Simulation summary

[GFN1-xTB (tight binding)] In2Ga3Al2P7 (R3m, no. 160): volume = 23.0 Å3/atom
[LAK] RhCu3Al6 (P3m1) (remark: doubtful: the cell isn't fully relaxed): volume = 15.2 Å3/atom
[DFT-LDA] In6NPAs4 (Pm, no. 6): volume = 24.7 Å3/atom
[DFT (r2SCAN)] MgLuCu2 (Cmcm): volume = 18.4 Å3/atom
[DFT (PBEsol)] Sc3Ir2Ag3 (P-62m, no. 189): volume = 17.8 Å3/atom
[vdW-DF3-opt2] laitakarite (Bi4Se3) (R-3m): volume = 30.5 Å3/atom; vs measured: volume = 30.08 Å³/atom (diffraction)
[DFT (r2SCAN)] ruthenium metal (Fm-3m, no. 225), +1% biaxial strain in the (111) plane: volume = 13.8 Å3/atom; vs measured: unstrained Ru (P63/mmc): volume = 13.57 Å³/atom (diffraction)
[DFT (r2SCAN)] TaNbS5 (Pm, no. 6): volume = 24.6 Å3/atom